DFT results

[r2SCAN] TeO2 (P21/c): volume = 16.1 Å³/atom; vs experiment: TeO2 (P41212): volume 14.70 Å³/atom (diffraction)
[r2SCAN] rhombohedral Lu2Ru2Rh15 (R-3m, #166): volume = 15.4 Å³/atom
[r²SCAN+rVV10] rhombohedral KIrS2 (R-3m, #166): volume = 19.7 Å³/atom
[r2SCAN] DyPtGe2 (Immm): volume = 19.2 Å³/atom; vs experiment: volume 19.14 Å³/atom (diffraction)
[r²SCAN+rVV10] trigonal HfTeSe (P3m1, #156): volume = 28.1 Å³/atom
[r²SCAN+rVV10] rhombohedral RaBa2Ac2Sb2Se3 (R3m, #160): volume = 38.1 Å³/atom
[r2SCAN] tetragonal EuRu2P2 (I4/mmm, #139): volume = 17.4 Å³/atom
[r2SCAN] rhombohedral Mo3S7I4 (R3, #146): volume = 30.2 Å³/atom